DFT results

* IrSeSn [P21/c, No. 14]: PBEsol direction-averaged hole mass m_h (harmonic mean) 0.321 m_e
* GeHf2Ru2Si [P-6m2, No. 187], (2+2) SL: r2SCAN heat of formation -0.65 eV atom⁻¹
* HfNi2Si4Zr [P4mm, No. 99]: MACE-MPA-0 (machine-learned potential) bulk modulus 135 GPa
* CrCo2In [Fm-3m]: WC heat of formation 0.17 eV atom⁻¹
* rock-salt CaO [Fm-3m]: PBEsol+D3(BJ) calculated band gap 3.57 eV; vs observed: band gap = 7.0 eV
* CdHgMg4S2SeTe3 [Cm, No. 8], (1+1) SL: optB88-vdW (remark: doubtful: it includes the strain energy of another functional's geometry) heat of formation -0.95 eV atom⁻¹
* Hf4C2TeSe [R3m], 1 + 1 superlattice: r2SCAN calculated band gap 0.00 eV
* BaGe2NiRu [I-4m2, No. 119]: r2SCAN V/N 20.8 Å³ per atom
* MnPtS4 [C2/m, No. 12]: HSE06 largest local magnetic moment (spin contribution) 3.496 Bohr magnetons, median optical excitation energy 2.530 eV
* PdTa2 [P4/nmm, No. 129]: r2SCAN heat of formation -0.27 eV atom⁻¹
* BaCaIn2Sb4Sr [P21/m, No. 11], (2+2) SL: MACE-MPA-0 (machine-learned potential) bulk modulus 28 GPa
* AgAuO4P2 [Pm, No. 6], (2+2) SL: HSE06+D3 average bond length from Au to its 2 closest atoms 2.169 Å, average bond length from Ag to its 2 closest atoms 2.213 Å